Computed values

Within Stillinger-Weber (force field), ZnHgTe2 (R3m) (+1% biaxial strain in the (0001) plane) is found to have a lowest optical phonon frequency at Γ (imaginary shown as negative) of 44.64 cm⁻¹.
Within PET-OMat-S (machine-learned potential), CuMnRh2F12 (P-1) (remark: not the ground state) is found to have a lowest optical phonon frequency at Γ (imaginary shown as negative) of 80.95 cm⁻¹.
Within PET-MAD-S 1.6 (machine-learned potential), Ti3Ta2NbC6 (P3m1) is found to have a lowest optical phonon frequency at Γ (imaginary shown as negative) of 83.17 cm⁻¹.
CaZrO3 (calcium zirconate) (Cm) was studied in rigid-ion Morse (force field), where its lowest optical phonon frequency at Γ (imaginary shown as negative) equals 52.39 cm⁻¹.
Sc2InAlO6 (R3) was studied in MACE-MPA-0+D3(BJ) (machine-learned potential), where its lowest optical phonon frequency at Γ (imaginary shown as negative) equals 165.6 cm⁻¹.
ordered Ga0.5Al0.5P (P3m1) (under uniaxial strain of +0.8% in the [0001] direction) was studied in PET-MAD-S 1.6 (machine-learned potential), where its lowest optical phonon frequency at Γ (imaginary shown as negative) equals 98.32 cm⁻¹.
SmLaRh2Ni2 (Imm2) was studied in PET-OMat-S (machine-learned potential), where its lowest optical phonon frequency at Γ (imaginary shown as negative) equals 83.72 cm⁻¹.
Within DFT (PBEsol), HgMgSeTe (R3m) (+2.25% shear strain between [11-20] and [0001]) is found to have a lowest optical phonon frequency at Γ (imaginary shown as negative) of 29.43 cm⁻¹.
ordered Sn0.5Ge0.5O2 (Cmmm) was studied in DFT (PBEsol), where its lowest optical phonon frequency at Γ (imaginary shown as negative) equals 116.5 cm⁻¹.
W3MoO12 (P4) was studied in PET-MAD-S 1.6 (machine-learned potential), where its lowest optical phonon frequency at Γ (imaginary shown as negative) equals -155.8 cm⁻¹.
MgZnAl4O8 (F-43m) was studied in rigid-ion Morse (force field), where its lowest optical phonon frequency at Γ (imaginary shown as negative) equals 214.3 cm⁻¹.
MgMoO4 (magnesium molybdate) (Cmcm) was studied in DFT (PBEsol), where its lowest optical phonon frequency at Γ (imaginary shown as negative) equals 109.0 cm⁻¹.
TaSbS5 (I4mm) was studied in SevenNet-l3i5 (machine-learned potential), where its lowest optical phonon frequency at Γ (imaginary shown as negative) equals -75.68 cm⁻¹.
ordered Ga0.5Al0.5N (P3m1) (ε = +3% along [0001], all other strain components zero) was studied in DFT (PBEsol), where its lowest optical phonon frequency at Γ (imaginary shown as negative) equals 180.3 cm⁻¹, its mean clamped-ion dielectric constant equals 5.258, its orientationally averaged refractive index in the long-wavelength limit equals 2.293 and its optical anisotropy Δn (n_e − n_o) equals 0.065. When Ga0.5Al0.5N (alloy, P63mc) is measured, the electronic permittivity is 4.4 (film, in the basal plane, infrared ellipsometry).
Ge4S7Se (R3m) was studied in PET-OMAD-S (machine-learned potential), where its lowest optical phonon frequency at Γ (imaginary shown as negative) equals 83.23 cm⁻¹.
Within PET-OMat-S (machine-learned potential), Ge2Sb2Se2Te3 (Cm) is found to have a lowest optical phonon frequency at Γ (imaginary shown as negative) of -93.25 cm⁻¹.
Pt2Al3 (P-3m1) (-1.6% biaxial strain in the (0001) plane) was studied in MACE-MPA-0 (machine-learned potential), where its lowest optical phonon frequency at Γ (imaginary shown as negative) equals 102.7 cm⁻¹.
Within Stillinger-Weber (force field), ordered CdSe0.25Te0.75 (P3m1) is found to have a lowest optical phonon frequency at Γ (imaginary shown as negative) of 37.76 cm⁻¹.
A sheet of InTe (on the lattice of InSe) was studied in PET-MAD-S 1.6 (machine-learned potential), where its lowest optical phonon frequency at Γ (imaginary shown as negative) equals 31.15 cm⁻¹.
Within vdW-DF-C09, a 2D sheet of P (phosphorus) (biaxially strained in plane by -0.8%) is found to have a lowest optical phonon frequency at Γ (imaginary shown as negative) of 100.9 cm⁻¹.
ZnSiN2 (zinc silicon nitride) (R3m) (P = 6 GPa) was studied in PBE+D3(BJ), where its lowest optical phonon frequency at Γ (imaginary shown as negative) equals 158.7 cm⁻¹.
Within vdW-DF, fluorite-type cobalt disilicide (Fm-3m) (under biaxial strain of -3% in the (001) plane, other dimensions fixed) is found to have a lowest optical phonon frequency at Γ (imaginary shown as negative) of 329.5 cm⁻¹.
ordered Si0.5Ge0.5 (R-3m) was studied in DFT (PBEsol), where its lowest optical phonon frequency at Γ (imaginary shown as negative) equals 83.09 cm⁻¹.
Ru2MnPt3Ni2 (Cmmm) was studied in PET-OMat-S (machine-learned potential), where its lowest optical phonon frequency at Γ (imaginary shown as negative) equals 73.50 cm⁻¹.
hcp hafnium (P6_3/mmc) (under biaxial strain of -0.75% in the (10-10) plane) was studied in r2SCAN meta-GGA, where its lowest optical phonon frequency at Γ (imaginary shown as negative) equals 88.50 cm⁻¹.
SnO (Pmn21) was studied in PBEsol+D3(BJ) (remark: doubtful: it relaxed to a cell whose proportions differ from the given one's by over 8%), where its lowest optical phonon frequency at Γ (imaginary shown as negative) equals 82.67 cm⁻¹.
Within PET-OMAD-S (machine-learned potential), GeBiSbS4 (I-4m2) is found to have a lowest optical phonon frequency at Γ (imaginary shown as negative) of -134.3 cm⁻¹.
Within DFT (PBE), 4H-silicon carbide is found to have a lowest optical phonon frequency at Γ (imaginary shown as negative) of 190.9 cm⁻¹.
Within DFT (PBEsol), L12 Ni3Mn is found to have a lowest optical phonon frequency at Γ (imaginary shown as negative) of 220.8 cm⁻¹.
A 2D sheet of C (carbon) (-1% in-plane uniaxial strain perpendicular to the shortest lattice vector) was studied in rSCAN, where its lowest optical phonon frequency at Γ (imaginary shown as negative) equals 897.6 cm⁻¹.
Within PBEsol+D3, AlN (P63/mmc) is found to have a lowest optical phonon frequency at Γ (imaginary shown as negative) of 207.0 cm⁻¹.
CaGaSiH (P3m1) (keeping the CaGaGeH lattice) was studied in DFT-LDA, where its lowest optical phonon frequency at Γ (imaginary shown as negative) equals 159.4 cm⁻¹.